Calculated properties

formula	space group	system	functional	remark	result	experiment
Sr3ScMnO6	C2/c	-	PBE+U	-	cell length a 9.096 Å; b 9.823 Å; c lattice constant 6.956 Å; lattice parameter β (conventional cell) 93.30 degrees	-
trigonal GeSi$_4$C	P3m1	biaxial ε$_∥$ = +2%, (0001) plane	vdW-DF-cx	-	average DOS within approximately ±0.2 eV of the Fermi level 0.110 states/eV per atom	-
orthorhombic CdS$_2$V$_2$O$_{10}$	Fddd	-	r²SCAN	-	magnetic moment per atom 0.3 Bohr magnetons per atom	-
orthorhombic VFeKF$_6$	Imma	-	PBE+U	-	volume per atom 16 Å3/atom	-
β-magnesium orthosilicate	-	[001] axis strained uniaxially by +1%	PET-OMAD-S (machine-learned potential)	-	volume per atom 10 Å3/atom	unstrained Mg2SiO4 (Imma): volume 9.61 Å³/atom (diffraction)
monoclinic Al$_2$In$_4$As$_5$Sb	Cm	-	PET-OMAD-S (machine-learned potential)	-	Debye temperature from elastic constants 250.2 K	-
Sc7InN8	R-3m	-	GGA-PBE	-	cell length a 3.217 Å; c lattice constant 62.76 Å; density ρ 4.796 g/cc; average nearest-neighbor distance 2.265 Å	-
Hf2Ti2AlN3	P63/mmc	-	revTPSS	-	calculated electronic band gap 0.0 eV	-
BaPbO3	Imma	+2.4% biaxial strain in the (001) plane	GGA-PBE	doubtful	strain energy 9.155 meV atom⁻¹	-
rhombohedral GeSb$_2$SeTe$_3$	R3m	-	GGA-PBE	doubtful: it includes the strain energy of another functional's geometry	formation energy 0.0 eV/atom	-
orthorhombic PtWSi	Pnma	-	GGA-PBEsol	-	K$_0$ 267 GPa	-
monoclinic Al$_3$GaP$_2$As$_2$	Pm	-	GGA-PBE	-	static k value 12	-